Calculated properties

r2SCAN run on Mo2WN6 (C222) finished: volume per atom = 20.6 Å^3/atom
MACE-MPA-0 (machine-learned potential) run on CdRhNiIn (#216) finished: volume per atom = 16.2 Å^3/atom
PET-OMat-S+D3(BJ) (machine-learned potential) run on B7NP6 (#146) finished: volume per atom = 10.5 Å^3/atom
PET-OMAD-S (machine-learned potential) run on Be3N2 (P63/mmc), +2.4% biaxial strain in the (0001) plane finished: volume per atom = 7.0 Å^3/atom; vs lab value: unstrained Be3N2 (Ia-3): volume = 6.75 Å³/atom (diffraction)
AM05 run on wulfenite (lead molybdate), 9 GPa finished: volume per atom = 13.3 Å^3/atom; vs lab value: PbMoO4 (I41/a) at ambient pressure: volume = 14.90 Å³/atom (diffraction)
rev-vdW-DF2 run on PdSnSe4 (C2/m) finished: volume per atom = 24.0 Å^3/atom
PET-OMat-S (machine-learned potential) run on In4GaAs4Sb (R3m) finished: volume per atom = 29.8 Å^3/atom
HSE06 run on Rb2NaAuO (P4/mmm) finished: volume per atom = 29.4 Å^3/atom
r²SCAN+SOC run on BaRh2Sn (R-3m), -0.75% uniaxial strain along [0001] finished: volume per atom = 25.2 Å^3/atom
r²SCAN+SOC run on Ti3Sn (#63) finished: volume per atom = 17.8 Å^3/atom
HISS run on La2Ru2SiGe (#74) finished: volume per atom = 21.9 Å^3/atom
r2SCAN run on EuB2 (I4/mmm) (remark: not the ground state) finished: volume per atom = 17.1 Å^3/atom
HSE06 run on Ca3SnSe4 (P4/mmm) finished: volume per atom = 26.6 Å^3/atom
GFN1-xTB (tight binding) run on Si3C (#115), -0.8% isotropic strain within the (001) plane finished: volume per atom = 15.9 Å^3/atom
OFR2 run on Ta4Cu2Ni (#65) finished: volume per atom = 14.8 Å^3/atom
LDA run on Rb2PtF4Cl2 (#139) finished: volume per atom = 18.2 Å^3/atom